Computed values

SCAN predicts that CuInP4Sn2 (I-4, #82) (-1.2% uniaxial deformation along [001]) has a theoretical smallest direct gap of 0.453 eV.

DFT-HSE06 gives O13Pb4Sb2Sn2 (Imm2, #44) a theoretical smallest direct gap of 2.883 eV.

vdW-DF predicts that BaPbO3 (Imma) (started as Imma) (remark: doubtful: the gap is so narrow that the bands may be crossed or inverted) has a theoretical smallest direct gap of 0.199 eV.

HSE06@PBE predicts that PbCdSSe (R3m) (at 1 GPa) has a theoretical smallest direct gap of 1.376 eV.

DFT-PBE gives GeN8Si3Sn2 (Pm, #6) (under uniaxial strain of -3.6% in the [001] direction, other dimensions fixed) a theoretical smallest direct gap of 2.103 eV.

DFT-PBEsol predicts that BaLaO6PPb (F-43m, #216) has a theoretical smallest direct gap of 2.816 eV.

HSE06@PBE predicts that InAsO4 (P3121) has a theoretical smallest direct gap of 4.368 eV.

PBE0 gives Cd2SSe (Cm) a theoretical smallest direct gap of 2.374 eV.

DFT-HSE06 gives a sheet of SnSe a theoretical smallest direct gap of 1.185 eV.

DFT-r2SCAN predicts that ordered Si1.5Ge1.5N4 (Pm, #6) (ε_biax = -2.25% in the (001) plane) has a theoretical smallest direct gap of 4.041 eV.

HSE06@PBE predicts that Cd3Mg3S5Se (P3m1, #156) (strained +4.5% in shear between [1-100] and [11-20]) has a theoretical smallest direct gap of 2.443 eV.

PBE+D3(BJ) predicts that thortveitite-type Cd2As2O7 (C2/m) has a theoretical smallest direct gap of 2.253 eV.

HSEsol gives a two-dimensional (2D) nanosheet of HfO2S3SeZr a theoretical smallest direct gap of 2.306 eV.

DFT-HSE06 gives O1-nickel dioxide a theoretical smallest direct gap of 2.551 eV.

HSE06@PBE gives Al4As3Ga4P5 (Cm, #8) a theoretical smallest direct gap of 2.058 eV.

HSE06@PBE predicts that CdMg2O4Zn (Pm, #6) (ε_biax = -0.8% in the (001) plane) has a theoretical smallest direct gap of 2.682 eV.

DFT-PBE predicts that ordered AlP0.5As0.5 (P-4m2, #115) has a theoretical smallest direct gap of 1.486 eV.

DFT-HSE06 gives Ge3O8Ti (C2/m, #12) a theoretical smallest direct gap of 3.654 eV.

DFT (LDA) predicts that BiSbSe4Sn (R3m, #160) (remark: doubtful: the gap is so narrow that the bands may be crossed or inverted) has a theoretical smallest direct gap of 0.162 eV.

DFT-HSE06 predicts that AlAsBN (R3m, #160) has a theoretical smallest direct gap of 1.452 eV.

HSE06@PBE predicts that SiGe2N4 (P21/m) (+1.5% biaxial strain in the (001) plane, other dimensions held) has a theoretical smallest direct gap of 4.200 eV.

DFT-PBEsol gives a two-dimensional (2D) nanosheet of boron nitride (BN) (in-plane εxx = εyy = -1%) a theoretical smallest direct gap of 4.707 eV.

GW (G₀W₀@PBE) predicts that RbS2Y (R-3m, #166) (ε_biax = +1% in the (11-20) plane) has a theoretical smallest direct gap of 4.493 eV.

PBEsol+D3(BJ) gives magnesium silicon nitride (MgSiN2) (P3m1, #156) (same cell size and shape as MgGeN2) a theoretical smallest direct gap of 0.927 eV. As measured, MgSiN2 (Pna21) has a smallest direct gap of 6.35 eV (film, optical transmittance).

DFT-HSE06 predicts that ordered Si0.5Ge2.5N4 (Pm, #6) (strained +2.25% in shear between [010] and [001]) has a theoretical smallest direct gap of 3.659 eV.

GW (G₀W₀@PBEsol) gives zinc-blende germanium carbide (ε_biax = -1.5% in the (110) plane) a theoretical smallest direct gap of 4.568 eV.

B3LYP predicts that 3C-gallium(III) phosphide has a theoretical smallest direct gap of 3.136 eV. In the lab, it shows a smallest direct gap of 2.78 eV (298 K, at zone centre).

DFT-PBE predicts that GeMg2O6Ti (R3, #146) has a theoretical smallest direct gap of 3.210 eV.

PBE0@PBE gives wurtzite boron phosphide (P6_3mc, #186) a theoretical smallest direct gap of 4.261 eV. Measurements on BP (F-43m) find a smallest direct gap of 4.25 eV (film, photo- and electroreflectance).

rSCAN predicts that Br3Ca4ISi (P-43m, #215) has a theoretical smallest direct gap of 0.791 eV.

GW (G₀W₀@PBE) predicts that tungsten disulphide (WS2) (P6_3/mmc, #194) (ε_biax = -2% in the (0001) plane) has a theoretical smallest direct gap of 2.811 eV. As measured, WS2 (P63/mmc) has a smallest direct gap of 1.97 eV (roughly, as the A exciton's energy, at an unstated temperature, by spectroscopic ellipsometry, on exfoliated multilayer flakes).

GW (G₀W₀@PBE) gives rhombohedral germanium monoselenide a theoretical smallest direct gap of 0.547 eV. In the lab, GeSe (Pnma) shows a smallest direct gap of 1.15 eV (single crystal, room-temperature absorption).